Computed values

LiAgSn2S4 (space group Fmm2, No. 42) / DFT-r2SCAN / cell volume per atom 23.5 A^3/atom
Pd2IrO6 (space group Pnnm, No. 58) / DFT-r2SCAN / cell volume per atom 10.6 A^3/atom
LiBeN2H5F4 (space group Pna21, No. 33) / DFT-r2SCAN / cell volume per atom 8.4 A^3/atom; vs measured: volume 8.61 Å³/atom (diffraction)
Ca2Ga3 (space group Fdd2, No. 43) / DFT-r2SCAN / cell volume per atom 22.8 A^3/atom
ScZr2Ag (space group P4mm) / DFT-r2SCAN / cell volume per atom 21.9 A^3/atom
NaAlMo2O8 (space group P-3m1, No. 164) / DFT-r2SCAN / cell volume per atom 13.9 A^3/atom; vs measured: NaAlMo2O8 (C2/c): volume 14.07 Å³/atom (diffraction)
LaIrSi3 (space group I4mm, No. 107) / DFT-r2SCAN / cell volume per atom 18.1 A^3/atom; vs measured: volume 18.04 Å³/atom (diffraction)
MnAs2Te4 (space group C2/m, No. 12) / r2SCAN+rVV10 / cell volume per atom 28.4 A^3/atom